First-principles data

Ta3NbS8, sheet by DFT (PBEsol) => cell length a 6.600 Å, average nearest-neighbor distance 2.456 Å, vertical distance between the top and bottom atoms 3.133 Å, shortest S–X distance (X in the first shell) 2.452 Å, longest S–neighbour distance in the first coordination sphere 2.473 Å
cubic SrTiO3 in Pm-3m by DFT (PBE) => bulk modulus K 171 GPa; vs measured: bulk modulus = 183 GPa (cubic, polycrystal, 293 K)
Ba3H7Re in P63/mmc by DFT (PBE) => calculated smallest direct gap 0.643 eV
NbW2ReSe8 in P3m1 by PBE+D3(BJ) => calculated band-gap energy 0.0 eV
AlGaO6Sc2 in P-6m2, (11-20) in-plane biaxial strain of -2.4% by DFT (PBEsol) => strain component in the direction normal to (11-20) 2.499 %
AlIrRuTi in P4mm, -1.5% strain applied along the [001] axis by DFT (PBEsol) => volume per atom 14 Å3/atom
Ca3F8Sr in Pm-3m by GW (G0W0@PBE) => calculated band-gap energy 10.5 eV
GeSSe3Sn in P3m1 by r2SCAN meta-GGA => calculated band-gap energy 0.3 eV
C3PbSi3Sn in P3m1, (0001) in-plane biaxial strain of +0.8% by r²SCAN+rVV10 => E_strain 2.390 meV per atom, mean in-plane normal stress in the tension-positive convention 3.215 GPa
trigonal Te in P3121 by revPBE+D3(BJ) (remark: doubtful) => elastic stiffness constant C44 58.16 GPa, polycrystalline Poisson's ratio ν (Hill average) 0.231, longitudinal sound speed in the polycrystalline material 3.470 km s⁻¹, vt (polycrystal) 2.053 km s⁻¹, θD^el 215.8 K; vs measured: C44 = 31.2 GPa (trigonal, single crystal), Poisson's ratio = 0.33 (hexagonal), longitudinal speed of sound = 2610 m/s, transverse speed of sound = 1.41 km/s (polycrystal, 98% dense, ultrasonic pulse-echo), Debye temperature = 153 K (trigonal)
CdSe2Zn in P-3m1 by r²SCAN+rVV10 => mh* (harmonic average over directions) 0.810 m_0
SnMgO2 in P4mm by r²SCAN+rVV10 => calculated band-gap energy 1.8 eV